| Compound | Symmetry | System | lab value | Theory | Remark | Result |
|---|---|---|---|---|---|---|
| tetragonal Cd3SeTe2 | #119 | - | - | HSE06 | - | computed band-gap energy 1.21 eV |
| TiAs | Fm-3m | -1.5% biaxial strain in the (001) plane | - | r2SCAN | - | average volume per atom 16.9 A^3/atom |
| trigonal MoV2TaCN3 | #156 | +2.4% biaxial (0001) strain at constant perpendicular cell length | - | PBE | - | N(E_F) 0.301 states/eV per atom; mean biaxial stress (tension positive) 15.42 GPa |
| rhombohedral Ga4NPSb2 | #160 | 1 GPa | - | MACE-MPA-0 (machine-learned potential) | - | average volume per atom 22.4 A^3/atom |
| rhombohedral NbSc2MgO6 | #155 | - | - | SevenNet-l3i5 (machine-learned potential) | - | average volume per atom 12.2 A^3/atom |
| rock-salt lithium chloride | #225 | (111) biaxial strain, ε = +1% | unstrained LiCl (Fm-3m): electronic permittivity = 2.75 (optical); unstrained LiCl (NaCl type, Fm-3m): refractive index = 1.662 (at 589 nm, 291 K) | LDA | - | mean electronic dielectric constant ε_∞ 3.167; mean long-wavelength refractive index 1.780; Δn (n_e − n_o) -0.003 |
| fluorite-type germanium dioxide | - | - | GeO2 (P42/mnm): volume = 9.22 Å³/atom (diffraction) | LDA | - | average volume per atom 8.9 A^3/atom |
| triclinic Li4TeO5 | #2 | (010) biaxial strain, ε = -1.5% | unstrained Li4TeO5 (P-1): volume = 9.12 Å³/atom (diffraction) | PBEsol | - | average volume per atom 9.0 A^3/atom |
| hexagonal Sn3CuZr5 | #193 | -3% [11-20] uniaxial strain | - | PBEsol | - | average DOS within approximately ±0.4 eV of the Fermi level 0.747 states/eV per atom; energy relative to the unstrained structure 12.61 meV atom⁻¹; axial stress under uniaxial loading (tensile positive) -6.462 GPa |
| cubic IrScCaSrO6 | #216 | - | - | vdW-DF2 | doubtful: it includes the strain energy of another functional's geometry | ΔH_f -2.67 eV atom⁻¹ |
| rhombohedral SnHgSe2 | #166 | - | - | PBE | - | average DOS within approximately ±0.2 eV of the Fermi level 0.404 states/eV per atom; mean Fermi speed 6.446 10⁵ m/s |
| tetragonal SnTiBa2O6 | #123 | +2% biaxial (001) strain at constant perpendicular cell length | - | BLYP | - | energy relative to the unstrained structure 10.27 meV atom⁻¹; mean biaxial stress (tension positive) 5.372 GPa |
| tetragonal Ti2HfPb3O9 | #123 | - | - | SevenNet-l3i5 (machine-learned potential) | - | frequency of the lowest Γ-point optical mode (negative values denote imaginary frequencies) -226.0 cm⁻¹ |
| monoclinic MoTiSe2Te2 | #6 | 0.5 GPa | - | LDA | - | average volume per atom 22.4 A^3/atom |
| tetragonal HfAl2SrO6 | #121 | - | - | mBJ | - | CBM effective mass 1.13 mₑ |
| trigonal GaIn3Te2S2 | #156 | (0001) biaxial strain, ε = -0.75% | - | r2SCAN | - | computed band-gap energy 0.88 eV |
| monoclinic Al2Sc5N7 | #12 | (001) biaxial strain, ε = -0.5% | - | PBEsol | - | lattice constant a 10.15 Å; unit-cell edge length b 3.064 Å; c-axis length 9.356 Å; volumetric mass density 4.326 g/cm3; mean nearest-neighbour (NN) spacing 2.136 Å; shortest N nearest-neighbour distance 2.098 Å |
| monoclinic Mo2NiCoO8 | #12 | - | - | PBE+U | - | ΔH_f -1.82 eV atom⁻¹ |
| tetragonal Mn2Sr2O5 | #123 | collinear AFM, moments changing sign from one (100) plane to the next | Mn2Sr2O5 (Pbam): volume = 12.58 Å³/atom (diffraction) | LDA | - | average volume per atom 11.6 A^3/atom |
| trigonal TaSi4C5 | #156 | - | - | PET-MAD-S 1.6 (machine-learned potential) | without LO-TO splitting | highest Γ-point phonon frequency 877 cm⁻¹ |
| Sn3ZrS8 | - | freestanding sheet, in-plane uniaxial ε = +1.5%, ⊥ shortest lattice translation, other dimensions kept constant | - | MACE-MPA-0 (machine-learned potential) | - | energy relative to the unstrained structure 1.902 meV atom⁻¹; 2D uniaxial stress σ (positive in tension) 0.992 N/m |
| orthorhombic Al2MnMoHf2 | #38 | +2% biaxial (010) strain at constant perpendicular cell length | - | PBE | - | magnetization M 0.22 μB/atom |
| rhombohedral Sn2Pb3S2Se3 | #160 | (001) biaxial strain, ε = +3% | - | PBEsol | - | average volume per atom 27.2 A^3/atom |
| CdZnO2 | P-4m2 | +1.5% uniaxial strain along [100] | - | PBE | - | c-axis length 4.891 Å; volumetric mass density 5.996 g/cm3; mean nearest-neighbour (NN) spacing 2.067 Å; shortest Cd nearest-neighbour distance 2.217 Å; longest Cd bond length in the first coordination shell 2.218 Å; avg. transverse strain ε_T -0.596 % |